Simulation summary

When La1 S6 Y3 (P2$_{1}$/m, no. 11) is calculated with HSE06, the computed band gap is 1.86 eV.

When skippenite (Bi$_{2}$TeSe$_{2}$) (R-3m, no. 166) is calculated with HSE06, the computed band gap is 1.20 eV. As measured, Bi2TeSe2 (alloy, R-3m) has a band gap of 0.25 eV (ARPES at 10-80 K).

We ran r²SCAN on Be3 P2 (P4$_{2}$/nmc, no. 137) and found that its computed band gap is 1.13 eV.

When As4 Ba2 Fe3 Ni1 (P-1, no. 2) is calculated with r²SCAN, the computed band gap is 0.00 eV.

When B2 O3 (Fdd2, no. 43) is calculated with HSE06, the computed band gap is 7.67 eV. Experimentally, B2 O3 (phase not stated) has a band gap of 9.0 eV.

We ran HSE06 on LiN3 (R-3m) and found that its computed band gap is 4.98 eV.

When Th3CoNi2Ga3 (P-62m) is calculated with r²SCAN, the computed band gap is 0.00 eV.

We ran HSE06 on Hf1 Mo1 O7 Se1 (P1, no. 1) and found that its computed band gap is 5.07 eV.

When Ba2 Hf3 O8 (P-4m2, no. 115) is calculated with r²SCANh, the computed band gap is 4.77 eV.

We ran LAK on NaAlSi (Pnma) and found that its computed band gap is 0.47 eV. Measurements on NaAlSi (P4/nmm) find a band gap of 0 eV (a metal, no gap).

When Ba2 I2 Pt1 (R-3m, no. 166) is calculated with r²SCAN+rVV10, the computed band gap is 2.23 eV.

When Ag2SeO4 (Fddd) is calculated with HSE06, the computed band gap is 2.39 eV.